PBE run on HfSnO4 in Cmmm, -1% uniaxial strain along [010] (remark: without LO-TO splitting) finished: highest zone-center phonon frequency = 749 cm⁻¹
LDA run on NaLaTi2O6 in P4/mmm finished: calculated band gap = 1.91 eV
rev-vdW-DF2 run on h-BN in P63/mmc, -0.75% biaxial strain in the (0001) plane finished: volume = 8.8 Å³ per atom [experiment: unstrained BN (P63/mmc): volume = 9.04 Å³/atom (diffraction)]
PBEsol run on Be2Zn3S4Se in R3m finished: calculated band gap = 2.06 eV
SevenNet-l3i5 (machine-learned potential) run on Ti2NbMoN4 in P3m1 finished: shear modulus (Hill average) = 114.7 GPa, Young's modulus (Hill average) = 303.4 GPa, elastic constant C11 = 461.0 GPa, elastic constant C12 = 204.1 GPa, elastic constant C13 = 155.1 GPa, elastic constant C33 = 614.9 GPa
PBE+U run on orthorhombic TiSiO4 in Cmmm finished: hole mass (harmonic mean over directions) = 1.652 m_e
PBE+U run on monoclinic Sr3MgCrO6 in C2/c finished: lattice constant a = 9.118 Å, lattice constant b = 9.704 Å, lattice constant c = 6.769 Å, β of the conventional cell = 94.50 °
PET-OMat-S (machine-learned potential) run on monoclinic Co3IrSi8 in C2/m finished: lowest optical phonon at the zone centre (negative if imaginary) = 86.76 cm⁻¹